Computed values

r2SCAN meta-GGA gives the mixed-valence perovskite CsAuBr3 (100) surface (15.3 Å film) an electron affinity (EA) of 5.25 eV.
DFT (PBEsol) predicts that the neutral W vacancy in Nb4W2RuCu in R-3m (32-atom cell, from the pure elements) has a formation energy E_f of 1.48 eV.
GAM gives Zr on the Sc site (next to 1 C, 1 N and 4 O) in Sc4CNO2 in I4/mmm (1 in 16) a density of states within about 0.4 eV of the Fermi energy of 0.225 states/eV per atom.
r2SCAN meta-GGA predicts that the CaGeSeO6 (11-20) surface in P312 (4.9 Å film) has a γ_surf of 0.87 J/m².
rev-vdW-DF2 predicts that a 2D sheet of SiSTe in P2_1/c (1 layer) has an ionization potential of 5.70 eV.
r2SCAN meta-GGA predicts that the Ra2PbTeO6 (110) surface in Fm-3m (12.3 Å film) (remark: doubtful: the cell isn't fully relaxed) has an electron affinity (EA) of 2.91 eV.
r²SCAN+SOC predicts that the neutral Pt vacancy (next to 2 Al and 10 Pt) in Pt5Al in P-62m (36-atom cell, Al-rich) (remark: doubtful: it includes the strain energy of another functional's geometry) has a formation energy E_f of 0.68 eV.
DFT (PBEsol) gives Al2Ge2O7 in P2_1/c a calculated E_g^dir of 3.406 eV.
DFT (PBEsol) gives Ag4Au5Cu in P2/m an E_form of -0.05 eV per atom.
HSE03 gives Al on the Ga site in CaPd2Ga3 in P6/mmm (1 in 18) a density of states within about 0.4 eV of the Fermi energy of 0.368 states/eV per atom.
DFT (PBEsol) gives ordered Ga2AlP0.5Sb1.5Bi in P1 an enthalpy of mixing ΔH_mix from the R3 end members Ga4Al2PSb5 and Ga4Al2PBi5 of 1.885 meV atom⁻¹.
HSE06 hybrid DFT predicts that InN in P42/mnm has a cell volume per atom of 16.2 Å3/atom. As measured, InN (P63mc) has a volume of 15.39 Å³/atom (diffraction).
DFT (PBEsol) gives ordered Zr1.5Ti1.5TaN in Fmmm a cell volume per atom of 15.8 Å3/atom.
PET-OMAD-S (machine-learned potential) predicts that the neutral Cu vacancy (next to 8 Ag and 4 Cu) in Ag5Cu3 in Cm (32-atom cell, Cu-rich) has a formation energy E_f of 0.91 eV.
HSEsol predicts that the (11-20) surface of Cs2PtF6 in P-3m1 (9.3 Å film) (remark: doubtful: it includes the strain energy of another functional's geometry) has a γ_surf of 0.29 J/m².
DFT (PBEsol) predicts that Ta5W2CN6 in P3m1 has a density of states within about 0.4 eV of the Fermi energy of 0.303 states/eV per atom, a G_H of 202.5 GPa, an E_VRH of 512.4 GPa, a single-crystal elastic constant C11 of 638.3 GPa, a single-crystal elastic constant C12 of 212.8 GPa and a single-crystal elastic constant C13 of 194.3 GPa.